Calculated properties

crystal & symmetry & system & functional & remark & result & measured \\
\hline
orthorhombic BaAg$_2$PbS$_4$ & I222 & - & HSE06 & - & ΔH$_f$ -0.74 eV per atom & - \\
BaRu2Ge2 & I4/mmm & no spin & r2SCAN & - & volume 21.3 Å^3/atom & - \\
HoFe4Ge2 & Pnnm & - & PBE & - & G-modulus 60 GPa; elastic modulus 155 GPa & - \\
monoclinic scandium sesquichloride & C2/m & no spin & HSEsol & - & ΔH$_f$ -1.96 eV per atom & - \\
triclinic SbP$_6$Se$_3$ & P1 & - & r2SCAN+D4 & - & mass density 3.38 g/cm3; energy above the convex hull of competing phases 55 meV/atom & - \\
orthorhombic BaCo$_2$O$_4$ & Imm2 & - & r2SCAN+U & - & volume 15.3 Å^3/atom & - \\
triclinic CaGe$_2$O$_5$ & P-1 & gap: G0W0, wavelength: 589, thickness: 500 & r2SCAN with independent particles and G0W0's gap, at 589 nm & - & index of refraction at λ = 589 nm (if hν is below the direct bandgap) 1.80; birefringence Δn at 589 nm for a photon energy below the direct gap 0.042 & - \\
tetragonal CsV$_2$As$_2$ & I4/mmm & no spin & r2SCAN+rVV10 & - & ΔH$_f$ -0.50 eV per atom & - \\
rhombohedral Sc$_6$NpO$_{12}$ & R-3 & - & r2SCAN & - & volume 11.8 Å^3/atom & - \\
MnF2 & Aea2 & - & r2SCAN+U & - & transport spin polarization for the optimal current direction 0.0 %; maximal altermagnetic spin-splitting energy 0.00 eV; avg. altermagnetic splitting ΔE$_{avg}$ 0.000 eV; energy of the lowest non-altermagnetic order relative to the lowest altermagnetic order -2.8 meV per magnetic atom & - \\
trigonal K$_2$Ni$_2$CoF$_9$ & P3m1 & - & r2SCAN+U & - & net magnetization 0.00 Bohr magnetons per atom & - \\
monoclinic CuGaF$_5$ & C2/m & - & the learned potential PET-MAD, at its own relaxed structure and not DFT's & - & equilibrium volume predicted by a machine-learned interatomic potential 12.19 Å^3/atom; MLIP formation energy (MLIP-relaxed structures) -2.363 eV per atom; MLIP energy above competing phases (MLIP-relaxed structures) 28 meV/atom & - \\
rhombohedral NbSBr & R3m & - & optB86b-vdW & - & net magnetization 0.00 Bohr magnetons per atom & - \\
tetragonal BaPbF$_4$ & P4/nmm & - & r2SCAN+rVV10 & - & ΔH$_f$ -3.38 eV per atom & - \\
trigonal Li$_2$CeP$_2$ & P-3m1 & - & HSE06 & - & calculated direct band gap 1.79 eV & - \\
CsLi2Bi & Fm-3m & - & r2SCAN+rVV10 & - & mass density 5.05 g/cm3; energy above the convex hull of competing phases 213 meV/atom; cohesive energy per atom 2.05 eV per atom & - \\
Se2S & C2 & - & G0W0 with spin-orbit coupling & - & calculated band gap 2.23 eV & - \\
Pd2CdIn & Fm-3m & - & r2SCAN & - & mass density 10.65 g/cm3; cohesive energy per atom 3.45 eV per atom; total density of states (TDOS) at E$_F$ 0.339 per eV per atom & - \\
orthorhombic thorium nitride fluoride & Pnma & - & HSE06 & - & volume 15.4 Å^3/atom & - \\
Cs2MoS3 & P3m1 & - & a learned potential, which relaxed it where DFT didn't & - & MLIP-relaxed volume 31.59 Å^3/atom; formation energy after relaxation with a machine-learned potential only -1.028 eV per atom; MLIP E$_{hull}$ (MLIP-relaxed structure) 92 meV/atom & - \\
monoclinic aluminum chloride & P2$_1$/c & - & r2SCAN+rVV10 & - & net magnetization 0.00 Bohr magnetons per atom & - \\
hexagonal Ni$_6$BeP$_2$ & P-62m & - & r2SCAN & - & net magnetization 0.00 Bohr magnetons per atom & - \\
cubic Ra$_2$AgReO$_6$ & Fm-3m & - & r2SCAN & - & r2SCAN electronic dielectric constant 4.95 & - \\
monoclinic NaNiAlO$_4$ & P2/m & - & r2SCAN+rVV10 & - & bulk elastic modulus 99 GPa & - \\
Ta3AlC2 & P63/mmc & - & r2SCAN & - & volume 13.2 Å^3/atom & volume = 13.32 Å³/atom (293 K, diffraction) \\
monoclinic NaHgMnF$_6$ & P2$_1$ & - & r2SCAN+U+rVV10 & - & volume 12.8 Å^3/atom & - \\
cubic VICl & P2$_1$3 & - & r2SCAN+U+rVV10 & - & largest site-resolved magnetic moment 2.58 μ_B; volume magnetization μ$_{0M}$ 0.48 T; ferromagnetic stabilization energy relative to the lowest competing magnetic order 6.5 meV per magnetic atom & - \\
tetragonal YRh$_2$P$_2$ & I4/mmm & - & r2SCAN & - & volume 15.4 Å^3/atom & - \\
tetragonal BaNiS$_2$ & P4/nmm & - & r2SCAN & - & largest site-resolved magnetic moment 1.09 μ_B; volume magnetization μ$_{0M}$ 0.00 T; ferromagnetic stabilization energy relative to the lowest competing magnetic order -48 meV per magnetic atom & - \\
rhombohedral Ca$_2$(O$_2$)$_3$ & R-3c & - & r2SCAN & the magnetic order is undecided & largest site-resolved magnetic moment 0.23 μ_B; volume magnetization μ$_{0M}$ 0.24 T; spin polarization ratio at the Fermi energy (absolute value) 100 %; ferromagnetic stabilization energy relative to the lowest competing magnetic order 3 meV per magnetic atom & - \\
orthorhombic LaTeI & Pmmn & - & r2SCAN+rVV10 & - & mass density 5.06 g/cm3; energy above the convex hull of competing phases 76 meV/atom; cohesive energy per atom 4.49 eV per atom & - \\
BaAg2SiTe4 & I-42m & - & HSEsol & - & calculated direct band gap 0.61 eV; mass density 5.96 g/cm3 & - \\